First-principles data

Compound; Symmetry; System; measured; Method; Result
BaPbTi2O6; P4/mmm; +1% biaxial strain in the (110) plane; -; DFT (PBE); "strain energy 2.552 meV atom⁻¹; average in-plane normal stress (+ tensile, − compressive) 3.257 GPa"
K2PtCl6-type rubidium hexachlorotitanate; -; -; volume 27.13 Å³/atom (diffraction); DFT (PBE); average volume per atom 30.0 Å³/atom
alpha-quartz GeO2; P3221; +1% biaxial strain in the (0001) plane; -; LAK; "strain energy 0.154 meV atom⁻¹; average in-plane normal stress (+ tensile, − compressive) 0.726 GPa"
CaCu2PbSe4; P4/mmm; -; -; DFT (PBE); E_f -0.55 eV atom⁻¹
ordered CdSe0.5S0.5; P-4m2; +1% uniaxial strain along [100]; -; DFT (r2SCAN); calculated minimum vertical band gap 1.237 eV
copper indium oxide (CuInO2); Pna21; -; -; SevenNet-l3i5 (machine-learned potential); E_f -0.94 eV atom⁻¹
ordered Mg0.5Zn0.5O; R-3m; -2% uniaxial strain along [0001]; -; PBEsol+D3(BJ); "strain energy 3.430 meV atom⁻¹; applied uniaxial stress (σ > 0 for tension) -5.629 GPa"
Cd2KLaO4; P4/mmm; -; -; SevenNet-0 (machine-learned potential); C44 10.54 GPa